Computed values

Formula	Symmetry	Case	Functional	Remark	Ionisation energy [eV]	expt.
CaH4CdO4	#10	freestanding sheet, 3-layer stack	PBE+D3(BJ)	-	4.6	-
AgBP2S6	#5	freestanding sheet, 1 monolayer	HSE06@PBE	-	6.4	-
InGaSTe	Pmn21	(100) surface, 4.1 Å film	LDA	-	5.4	-
Bi2InSbS2Te4	-	freestanding sheet	PBEsol0	doubtful	6.0	-
NaYF4	#166	(11-20) facet, d_slab = 3.9 Å	PBE	-	8.3	-
SiCO4	#20	(110) facet, d_slab = 13.3 Å	HSE06@PBE	-	10.1	-
AlBN2	P3m1	(11-20) surface, 4.3 Å film	HSE06@PBE	-	5.8	-
ordered Mg0.5Zn0.5Te	#156	(11-20) facet, d_slab = 8.9 Å	PBE	-	5.6	-
rutile-type SiO2	-	(001) facet, d_slab = 4.0 Å	PBE	-	6.9	SiO2 (amorphous): ionisation energy = 9.4 eV
cubic GaP	-	(110) facet, d_slab = 13.6 Å	revPBE	-	5.3	ionisation energy = 6.01 eV ((110) face)
BiSbSe3	#160	freestanding sheet, 1 monolayer	rev-vdW-DF2	-	5.8	-
ordered CdSe0.5Te0.5	#156	(11-20) facet, d_slab = 8.8 Å	PBEsol	-	5.6	-
ordered ZnSe0.5Te0.5	#156	(11-20) facet, d_slab = 6.2 Å	HSE06@PBE	-	6.2	-
In3NP2	#156	(11-20) facet, d_slab = 3.9 Å	PBEsol	-	5.5	-
ordered Ge0.5Si0.5O2	#65	(100) facet, d_slab = 6.1 Å	r2SCAN	-	8.6	-
BiSbSTe2	-	freestanding sheet	optB86b-vdW	-	5.3	-
CaCl2	#166	freestanding sheet, 5-layer stack	LDA	-	8.0	-
ordered Hf0.5Zr0.5O2	#59	(100) facet, d_slab = 5.4 Å	r2SCAN	-	4.9	-
GaAlAsSb	#156	(11-20) facet, d_slab = 6.3 Å	PBE	-	5.1	-
diamond cubic Si	-	(111) facet, 15.7 Å slab, dangling bonds saturated with H	rSCAN	-	4.9	-
Pb2ZrTiO6	#38	(010) facet, d_slab = 4.0 Å	HSEsol	-	5.8	-
In2Ga3PAs4	#119	(100) facet, d_slab = 4.1 Å	PBEsol	-	5.1	-
AgSnSe2	#166	(11-20) facet, d_slab = 8.1 Å	PBE	-	5.0	-
NaMoO2	#166	(11-20) facet, d_slab = 5.7 Å	PBE	-	2.0	-
GeCr2SiTe6	#146	freestanding sheet, 3-layer stack	PBE+D3(BJ)	-	4.9	-
rock-salt MgS	-	(001) facet, d_slab = 7.8 Å	PBEsol	-	5.6	-
BaSe2	#15	(010) facet, d_slab = 7.2 Å	HSE06@PBE	-	4.3	-
MgO	-	(001)-oriented film, thickness ≈ 8 Å	r2SCAN	-	5.5	-
Mo3Se2S4	-	sheet	PBE	-	5.7	-
V2MoO8	-	Ti substituting for V (site 2 of 2) in a sheet, 1 in 6	PBE	doubtful	8.5	-
orthorhombic GeS	-	freestanding sheet, 4-layer stack	LDA	-	5.1	GeS (orthorhombic (GeS-type, Pnma)): ionisation energy = 5.7 eV (photoemission)
ordered CsCl0.5Br0.5	#166	(10-10) facet, d_slab = 5.9 Å	PBEsol	-	5.4	-